crystal	space group	functional	computed Eg [eV]	lab value
ordered GeS0.25Se0.75	Pmm2, no. 25	PBE+D2	0.45	GeS0.25Se0.75 (alloy, Pnma): band gap 1.27 eV (nanostructure, diffuse reflectance)